{"formula": "Mn3Fe3Ni2", "sg": "P4mm", "xc": "MEAM (force field)", "elastic tensor component C44 [GPa]": 66.41, "νH": 0.355}
{"formula": "ScInN2", "sg": "R-3m", "xc": "PET-MAD-S 1.6 (machine-learned potential)", "elastic tensor component C44 [GPa]": 89.90, "νH": 0.253, "aggregate compressional wave velocity VP [km s⁻¹]": 7.267, "aggregate shear-wave velocity VS [km s⁻¹]": 4.176, "Debye temperature derived from elastic moduli [K]": 604.8}
{"formula": "Cu4PbP10", "sg": "R3m", "xc": "MACE-MPA-0 (machine-learned potential)", "elastic tensor component C44 [GPa]": 27.07, "νH": 0.354, "aggregate compressional wave velocity VP [km s⁻¹]": 5.047, "aggregate shear-wave velocity VS [km s⁻¹]": 2.402, "Debye temperature derived from elastic moduli [K]": 303.1}
{"formula": "rock-salt niobium(III) nitride", "xc": "RPBE", "elastic tensor component C44 [GPa]": 72.24, "experiment": "C44 = 117 GPa (295 K, neutron scattering)"}
{"formula": "Cd2HgZn3S6", "sg": "P3m1", "xc": "MACE-MPA-0+D3(BJ) (machine-learned potential)", "elastic tensor component C44 [GPa]": 14.82, "νH": 0.364, "aggregate compressional wave velocity VP [km s⁻¹]": 4.239, "aggregate shear-wave velocity VS [km s⁻¹]": 1.958, "Debye temperature derived from elastic moduli [K]": 233.0}
{"formula": "SnC7", "sg": "P-43m", "xc": "LAK", "elastic tensor component C44 [GPa]": 208.8, "νH": 0.200, "Vickers hardness (empirical model) [GPa]": 29.91, "aggregate compressional wave velocity VP [km s⁻¹]": 10.20, "aggregate shear-wave velocity VS [km s⁻¹]": 6.245, "Debye temperature derived from elastic moduli [K]": 1014}
{"formula": "cupric selenide", "sg": "F-43m", "xc": "PBEsol", "elastic tensor component C44 [GPa]": 16.08, "νH": 0.441, "aggregate compressional wave velocity VP [km s⁻¹]": 3.970, "aggregate shear-wave velocity VS [km s⁻¹]": 1.292, "Debye temperature derived from elastic moduli [K]": 161.7}
{"formula": "BiSbSe3", "sg": "R3m", "xc": "MACE-MPA-0+D3(BJ) (machine-learned potential)", "elastic tensor component C44 [GPa]": 18.85}